Computed values

When Pb2SSnSrTe3 (No. 6) (-2% uniaxial deformation along [100]) is calculated with HSE06 hybrid DFT, the cell length a is 7.751 Å, the b is 4.506 Å, the cell length c is 7.999 Å, the theoretical density is 6.458 g/cm^3, the mean nearest-neighbour (NN) spacing is 3.013 Å and the minimum first-shell distance around S is 2.798 Å.
When C5H5BrNO4Re (No. 2) (at 3 GPa) is calculated with rVV10, the cell length a is 7.796 Å, the b is 10.22 Å, the cell length c is 10.60 Å, the theoretical density is 3.686 g/cm^3, the mean nearest-neighbour (NN) spacing is 1.341 Å and the minimum first-shell distance around Br is 1.895 Å.
When RhRuSc4 (No. 97) (at 4 GPa) is calculated with r2SCAN meta-GGA, the cell length a is 6.288 Å, the cell length c is 5.819 Å, the theoretical density is 5.540 g/cm^3, the mean nearest-neighbour (NN) spacing is 2.735 Å and the mean Rh-site bond distance (CN = 10) is 2.770 Å.
Measurements on unstrained In3Ru (P42/mnm) find a = 6.995, c = 7.236 Å (powder X-ray diffraction). We ran HSE06 hybrid DFT on In3Ru (No. 136) (+1.5% biaxial strain parallel to (110)) and found that its cell length a is 7.028 Å, its cell length c is 7.375 Å, its theoretical density is 8.127 g/cm^3, its mean nearest-neighbour (NN) spacing is 2.679 Å, its minimum first-shell distance around In is 2.631 Å and its maximum distance from In to its first-shell neighbors is 2.797 Å.
We ran r2SCAN+rVV10 on NbS2Se6Sn3 (No. 10) (-1% uniaxial deformation along [001]) and found that its cell length a is 6.132 Å, its b is 3.705 Å, its cell length c is 13.14 Å, its theoretical density is 5.489 g/cm^3, its mean nearest-neighbour (NN) spacing is 2.605 Å and its minimum first-shell distance around S is 2.575 Å.
When GeHf5Sn2Zr (No. 38) (-2.4% uniaxial deformation along [010]) is calculated with r2SCAN meta-GGA, the cell length a is 3.845 Å, the b is 12.85 Å, the cell length c is 7.663 Å, the theoretical density is 11.35 g/cm^3, the mean nearest-neighbour (NN) spacing is 2.819 Å and the minimum first-shell distance around Zr is 2.687 Å.
We ran r2SCAN meta-GGA on BaAl2SnO6 (P4/mmm) and found that its cell length a is 3.801 Å, its cell length c is 7.379 Å, its theoretical density is 6.323 g/cm^3 and its mean nearest-neighbour (NN) spacing is 2.005 Å.
We ran HSE06+D3 on C4H20B4Cl2P2O6 (No. 2) and found that its cell length a is 4.920 Å, its b is 8.998 Å, its cell length c is 9.645 Å, its theoretical density is 1.458 g/cm^3 and its mean nearest-neighbour (NN) spacing is 1.211 Å.
We ran r2SCAN meta-GGA on As4BGa4Sb (No. 160) and found that its cell length a is 3.966 Å, its cell length c is 48.81 Å, its theoretical density is 5.329 g/cm^3 and its mean nearest-neighbour (NN) spacing is 2.397 Å.
We ran r2SCAN meta-GGA on Cr4MoN3 (No. 194) and found that its cell length a is 2.910 Å, its cell length c is 23.03 Å, its theoretical density is 6.805 g/cm^3 and its mean nearest-neighbour (NN) spacing is 2.114 Å.
When Ag2Co4MoTi (No. 115) is calculated with r2SCAN meta-GGA, the cell length a is 3.625 Å, the cell length c is 7.881 Å, the theoretical density is 9.546 g/cm^3 and the mean nearest-neighbour (NN) spacing is 2.567 Å.
When AlCuNd (P-62m) is measured, a = 7.169, c = 4.122 Å (Fe2P type). When AlCuNd (No. 189) is calculated with GGA-PBEsol, the cell length a is 7.002 Å, the cell length c is 4.099 Å, the theoretical density is 6.720 g/cm^3 and the mean nearest-neighbour (NN) spacing is 2.749 Å.
We ran r2SCAN+D3(BJ) on S2Se2SnW (No. 160) (at 1.5 GPa) and found that its cell length a is 3.430 Å, its cell length c is 36.73 Å, its theoretical density is 6.982 g/cm^3, its mean nearest-neighbour (NN) spacing is 2.538 Å, its minimum first-shell distance around Sn is 2.545 Å and its maximum distance from Sn to its first-shell neighbors is 2.651 Å.
We ran r2SCAN meta-GGA on Si5Sn (No. 156) and found that its cell length a is 3.956 Å, its cell length c is 19.73 Å, its theoretical density is 3.219 g/cm^3 and its mean nearest-neighbour (NN) spacing is 2.407 Å.
We ran r2SCAN meta-GGA on NbPt3 (No. 139) (-1.2% biaxial strain parallel to (001)) and found that its cell length a is 3.893 Å, its cell length c is 8.181 Å, its theoretical density is 18.16 g/cm^3, its mean nearest-neighbour (NN) spacing is 2.753 Å, its minimum first-shell distance around Pt is 2.753 Å and its maximum distance from Pt to its first-shell neighbors is 2.824 Å.
We ran r2SCAN meta-GGA on Ag4O5W (No. 87) (+1% biaxial strain parallel to (001)) and found that its cell length a is 8.591 Å, its cell length c is 3.804 Å, its theoretical density is 8.226 g/cm^3, its mean nearest-neighbour (NN) spacing is 2.077 Å, its minimum first-shell distance around O is 1.902 Å and its maximum distance from O to its first-shell neighbors is 1.933 Å.
We ran r2SCAN meta-GGA on Ag2O4PbSn (No. 187) (at 9 GPa) and found that its cell length a is 3.831 Å, its cell length c is 9.738 Å, its theoretical density is 8.126 g/cm^3, its mean nearest-neighbour (NN) spacing is 2.119 Å, its minimum first-shell distance around Sn is 1.931 Å and its maximum distance from Sn to its first-shell neighbors is 1.931 Å.
When Bi2GaSn (No. 225) is calculated with r2SCAN meta-GGA, the cell length a is 7.599 Å, the theoretical density is 9.178 g/cm^3 and the mean nearest-neighbour (NN) spacing is 3.291 Å.
In the lab, Al2W (P6422) shows a = 4.742, c = 6.606 Å (X-ray diffraction). We ran r2SCAN meta-GGA on Al2W (No. 181) and found that its cell length a is 4.832 Å, its cell length c is 6.753 Å, its theoretical density is 8.674 g/cm^3, its mean nearest-neighbour (NN) spacing is 2.644 Å, its minimum first-shell distance around Al is 2.644 Å and its maximum distance from Al to its first-shell neighbors is 2.819 Å.
Experimentally, C5H5N3O (P-1) has a = 5.126, b = 5.71, c = 9.856 Å (100 K, high-resolution powder X-ray diffraction, on the paper's own axes). When C5H5N3O (No. 2) is calculated with HSE06+D3, the cell length a is 5.127 Å, the b is 5.680 Å, the cell length c is 9.849 Å, the theoretical density is 1.529 g/cm^3 and the mean nearest-neighbour (NN) spacing is 1.144 Å.
We ran HSE06 hybrid DFT on Cl6CuInTi (No. 149) (-0.75% biaxial strain parallel to (0001)) and found that its cell length a is 6.402 Å, its cell length c is 6.983 Å, its theoretical density is 2.940 g/cm^3, its mean nearest-neighbour (NN) spacing is 2.460 Å, its minimum first-shell distance around Cu is 2.538 Å and its maximum distance from Cu to its first-shell neighbors is 2.538 Å.
We ran GGA-PBEsol on fergusonite-type EuO4Ta and found that its cell length a is 7.029 Å, its b is 11.00 Å, its cell length c is 5.085 Å, its theoretical density is 8.746 g/cm^3, its mean nearest-neighbour (NN) spacing is 1.978 Å and its β (conventional cell) is 130.0 °.
When In5NiY3 (No. 189) is calculated with GGA-PBEsol, the cell length a is 7.367 Å, the cell length c is 4.352 Å, the theoretical density is 7.302 g/cm^3 and the mean nearest-neighbour (NN) spacing is 2.843 Å.
When Mg5Zr4 (I4/mmm) (+1% biaxial strain in the (110) plane) is calculated with r2SCAN meta-GGA, the cell length a is 9.812 Å, the cell length c is 4.297 Å, the theoretical density is 3.905 g/cm^3, the mean nearest-neighbour (NN) spacing is 3.101 Å, the minimum first-shell distance around Zr is 3.083 Å and the maximum distance from Zr to its first-shell neighbors is 3.330 Å.